crystal & space group & theory & remark & top zone-centre optical mode [cm⁻¹] & observed \\
\hline
monoclinic MgBr$_{2}$O$_{4}$ & P2$_{1}$/c, monoclinic & r2SCAN & without LO-TO splitting & 779 & - \\
Tl2GeI4 & P21212 & r²SCAN+rVV10 & without LO-TO splitting & 150 & - \\
defect chalcopyrite mercury selenogallate & - & r2SCAN & without LO-TO splitting & 255 & - \\
tetragonal Na$_{2}$Ag$_{2}$Br$_{3}$Cl & P4/mmm, tetragonal & r2SCAN & without LO-TO splitting & 192 & - \\
Sr(N3)2 & R-3m & r2SCAN & without LO-TO splitting & 2208 & - \\
tetragonal HgCd(SeCN)$_{4}$ & I$\bar{4}$, tetragonal & r2SCAN & without LO-TO splitting & 2197 & - \\
orthorhombic lead hafnium oxide & Ima2, orthorhombic & r2SCAN & without LO-TO splitting & 804 & - \\
orthorhombic calcium scandium oxide & Pnma, orthorhombic & r2SCAN & without LO-TO splitting & 692 & - \\
monoclinic Li$_{2}$Be$_{2}$O$_{3}$ & C2/m, monoclinic & r2SCAN & without LO-TO splitting & 908 & - \\
Li4SrP2 & R-3m & r2SCAN & without LO-TO splitting & 452 & - \\
NaBBr4 & Cmcm & r²SCAN+rVV10 & without LO-TO splitting & 596 & - \\
orthorhombic Cs$_{2}$SiSb$_{2}$ & Ibam, orthorhombic & r²SCAN+rVV10 & without LO-TO splitting & 362 & - \\
rhombohedral lithium orthothiophosphate & R3m, rhombohedral & r2SCAN & without LO-TO splitting & 547 & - \\
NaLi3SiO4 & P42 & r2SCAN & without LO-TO splitting & 953 & - \\
monoclinic KHgScS$_{3}$ & P2$_{1}$/m, monoclinic & r²SCAN+rVV10 & without LO-TO splitting & 379 & - \\
monoclinic NaLiNb$_{2}$O$_{6}$ & Pc, monoclinic & r2SCAN & without LO-TO splitting & 906 & - \\
tetragonal gallium orthovanadate & I4$_{1}$md, tetragonal & r2SCAN & without LO-TO splitting & 817 & - \\
tetragonal NaAgF$_{4}$ & I4/mcm, tetragonal & r2SCAN & without LO-TO splitting & 578 & - \\
triclinic Li$_{3}$La$_{3}$W$_{2}$O$_{12}$ & P1, triclinic & r2SCAN & without LO-TO splitting & 809 & - \\
triclinic Ra$_{3}$Ga$_{3}$NbSi$_{2}$O$_{14}$ & P1, triclinic & r2SCAN & without LO-TO splitting & 998 & - \\
rhombohedral potassium hexafluoroarsenate(V) & R$\bar{3}$, rhombohedral & r²SCAN+rVV10 & without LO-TO splitting & 682 & highest zone-centre phonon 703 cm⁻¹ (powder, infrared absorption) \\
monoclinic barium diazide & C2/m, monoclinic & r2SCAN & without LO-TO splitting & 2173 & - \\
monoclinic sodium triniobate & Cm, monoclinic & r2SCAN & without LO-TO splitting & 942 & - \\
β-scandium oxide hydroxide & - & r2SCAN & without LO-TO splitting & 3128 & - \\
La2(CN2)3 & R-3c & r2SCAN & without LO-TO splitting & 2214 & La2(CN2)3 (C2/c): highest zone-centre phonon 2029 cm⁻¹ (powder, FT-IR in KBr pellet) \\
orthorhombic KSbP$_{2}$S$_{6}$ & P2$_{1}$2$_{1}$2$_{1}$, orthorhombic & r²SCAN+rVV10 & without LO-TO splitting & 668 & - \\
orthorhombic Na$_{2}$CuP & Cmcm, orthorhombic & r2SCAN & without LO-TO splitting & 374 & - \\
SrZnPF & P4/nmm & r2SCAN & without LO-TO splitting & 338 & - \\
monoclinic Na$_{2}$B$_{2}$Se$_{7}$ & C2/c, monoclinic & r²SCAN+rVV10 & without LO-TO splitting & 681 & - \\
LiTiNiGa & F-43m & r²SCAN+rVV10 & without LO-TO splitting & 481 & - \\
hexagonal KCuTe & P6$_{3}$/mmc, hexagonal & r2SCAN & without LO-TO splitting & 177 & - \\
monoclinic NaUO$_{2}$(BO$_{3}$) & Cm, monoclinic & r²SCAN+rVV10 & without LO-TO splitting & 1366 & - \\